| Crystal | Space group | Case | observed | Method | Remark | V/N [Å³/atom] |
|---|---|---|---|---|---|---|
| tetragonal Ti-W-Mn compound Ti5WMn4 | P4/mmm | 4 GPa | - | MACE-MPA-0 (machine-learned potential) | - | 14 |
| UTi2 | Fd-3m | - | - | DFT-r2SCAN | - | 18 |
| PdCu2Si | Amm2 | - | - | DFT-r2SCAN | - | 13 |
| Co6BSiGe | P-6 | spins ferromagnetic | - | DFT-r2SCAN | doubtful | 10 |
| rhombohedral Fe-Co-Ni compound Fe5Co2Ni | R3m | +1.2% isotropic strain within the (0001) plane | - | MEAM (force field) | - | 12 |
| orthorhombic Ta-W-Ti compound Ta3W3Ti2 | Immm | - | - | HSE12 | - | 17 |
| TiNiGe | P-62m | -0.8% biaxial strain in the (10-10) plane | - | DFT-r2SCAN | - | 14 |
| rhombohedral Ga3AlNSb3 | R3m | - | - | SevenNet-l3i5 (machine-learned potential) | - | 24 |
| cubic BeO (beryllium oxide) | Fm-3m | - | BeO (P63mc): volume 6.90 Å³/atom (diffraction) | MACE-MPA-0 (machine-learned potential) | - | 6 |
| trigonal ordered CdSe0.5Te0.5 | P3m1 | +3% isotropic strain within the (11-20) plane | - | DFT-HSE06 | - | 33 |
| triclinic C26H8Cl2F14N2O4 | P-1 | - | - | DFT (LDA) | - | 10 |
| BF2 | P42/mnm | - | BF2 (P21/c): volume 14.07 Å³/atom (diffraction) | rev-vdW-DF2 | doubtful: two programs disagree under rev-vdW-DF2 | 12 |
| tetragonal Mn-Rh-Cu compound Mn2Rh5Cu | I4/mmm | 12 GPa | - | DFT-PBEsol | not the ground state | 12 |
| monoclinic C2H4Sb4 | P21/c | - | - | rVV10 | - | 19 |
| tetragonal Ti-Co-Cu compound Ti4CoCu3 | I4mm | -1.6% isotropic strain within the (001) plane | - | SevenNet-l3i5 (machine-learned potential) | - | 14 |
| CH4N2Se | P4/nmm | - | - | DFT (LDA) | doubtful: it relaxed to a cell whose proportions differ from the given one's by over 8% | 11 |